Computed values

1. AuCu3-type YSn3: isotropic Eliashberg theory in r2SCAN Tc (iso. Eliashberg, r2SCAN) 7.5 K
2. rhombohedral HfZrN2 (R-3m, no. 166): isotropic Eliashberg theory in r2SCAN Tc (iso. Eliashberg, r2SCAN) 12.6 K
3. Hf4PdAg (P4/mmm): isotropic Eliashberg theory in r2SCAN Tc (iso. Eliashberg, r2SCAN) 1.1 K
4. rhombohedral Ba2Pt (R-3m, no. 166): isotropic Eliashberg theory in r2SCAN Tc (iso. Eliashberg, r2SCAN) 0.0 K
5. In3Te2 (R-3m): isotropic Eliashberg theory in r2SCAN Tc (iso. Eliashberg, r2SCAN) 0.6 K
6. monoclinic Ba2Ni5Si4 (C2/m, no. 12): isotropic Eliashberg theory in r2SCAN Tc (iso. Eliashberg, r2SCAN) 1.2 K
7. monoclinic YPt8P2 (C2/m, no. 12): isotropic Eliashberg theory in r2SCAN Tc (iso. Eliashberg, r2SCAN) 0.4 K
8. In2AsS (P4/mmm): isotropic Eliashberg theory in r2SCAN Tc (iso. Eliashberg, r2SCAN) 0.8 K
9. Hf4ZrN5 (R3m): isotropic Eliashberg theory in r2SCAN Tc (iso. Eliashberg, r2SCAN) 18.2 K
10. orthorhombic TiAlGe (Cmcm, no. 63): isotropic Eliashberg theory in r2SCAN Tc (iso. Eliashberg, r2SCAN) 0.0 K
11. rhombohedral YThAs2 (R-3m, no. 166): isotropic Eliashberg theory in r2SCAN Tc (iso. Eliashberg, r2SCAN) 0.0 K
12. monoclinic HfZr3O (C2/m, no. 12): isotropic Eliashberg theory in r2SCAN Tc (iso. Eliashberg, r2SCAN) 0.0 K
13. cubic Ca3Ir4Ge4 (I-43m, no. 217): isotropic Eliashberg theory in r2SCAN Tc (iso. Eliashberg, r2SCAN) 4.4 K; vs lab value: superconducting temperature = 1.8 K (roughly, from the heat capacity, on a polycrystal)
14. orthorhombic HfSb (Cmcm, no. 63): isotropic Eliashberg theory in r2SCAN Tc (iso. Eliashberg, r2SCAN) 0.3 K
15. orthorhombic ScZr2N3 (Immm, no. 71): isotropic Eliashberg theory in r2SCAN Tc (iso. Eliashberg, r2SCAN) 3.0 K
16. TiNb2C3 (C2/m): isotropic Eliashberg theory in r2SCAN Tc (iso. Eliashberg, r2SCAN) 8.0 K
17. tetragonal HfZr5Zn4 (P4mm, no. 99): isotropic Eliashberg theory in r2SCAN Tc (iso. Eliashberg, r2SCAN) 0.1 K
18. hexagonal Sc2Os12P7 (P-6, no. 174): isotropic Eliashberg theory in r2SCAN Tc (iso. Eliashberg, r2SCAN) 1.3 K
19. hexagonal Sc6BeTe2 (P-62m, no. 189): isotropic Eliashberg theory in r2SCAN Tc (iso. Eliashberg, r2SCAN) 1.6 K
20. hexagonal Ta2V3Si (P6_3/mmc, no. 194): isotropic Eliashberg theory in r2SCAN Tc (iso. Eliashberg, r2SCAN) 8.1 K
21. orthorhombic Ti4GeSi7 (I2_12_12_1, no. 24): isotropic Eliashberg theory in r2SCAN Tc (iso. Eliashberg, r2SCAN) 0.0 K
22. ThNiAl (P-62m): isotropic Eliashberg theory in r2SCAN Tc (iso. Eliashberg, r2SCAN) 0.0 K
23. HfAs2 (Pnma): isotropic Eliashberg theory in r2SCAN Tc (iso. Eliashberg, r2SCAN) 0.0 K
24. Ho3S4 (Cmmm): isotropic Eliashberg theory in r2SCAN Tc (iso. Eliashberg, r2SCAN) 0.0 K
25. HfTi5C5 (C2/m): isotropic Eliashberg theory in r2SCAN Tc (iso. Eliashberg, r2SCAN) 0.0 K
26. orthorhombic TbNiGa (Pnma, no. 62): isotropic Eliashberg theory in r2SCAN Tc (iso. Eliashberg, r2SCAN) 1.4 K
27. orthorhombic Li4ScPd3 (Immm, no. 71): isotropic Eliashberg theory in r2SCAN Tc (iso. Eliashberg, r2SCAN) 0.0 K
28. tetragonal LaIr2Ge2 (P4/nmm, no. 129): isotropic Eliashberg theory in r2SCAN Tc (iso. Eliashberg, r2SCAN) 1.8 K; vs lab value: superconducting temperature = 1.5 K
29. Zr6AgIn (Pm-3): isotropic Eliashberg theory in r2SCAN Tc (iso. Eliashberg, r2SCAN) 1.1 K
30. rhombohedral La2Pt (R-3m, no. 166): isotropic Eliashberg theory in r2SCAN Tc (iso. Eliashberg, r2SCAN) 2.0 K
31. monoclinic Sc2WC2 (C2/c, no. 15): isotropic Eliashberg theory in r2SCAN Tc (iso. Eliashberg, r2SCAN) 0.1 K
32. cubic HfZrMo4 (F-43m, no. 216): isotropic Eliashberg theory in r2SCAN Tc (iso. Eliashberg, r2SCAN) 0.0 K